* D019 yttrium trialuminide: vdW-DF-cx formation energy -0.5 eV per atom; vs expt.: formation enthalpy = -186 kJ/mol (give or take 0.019, at 298 K, by high-temperature Calvet calorimetry)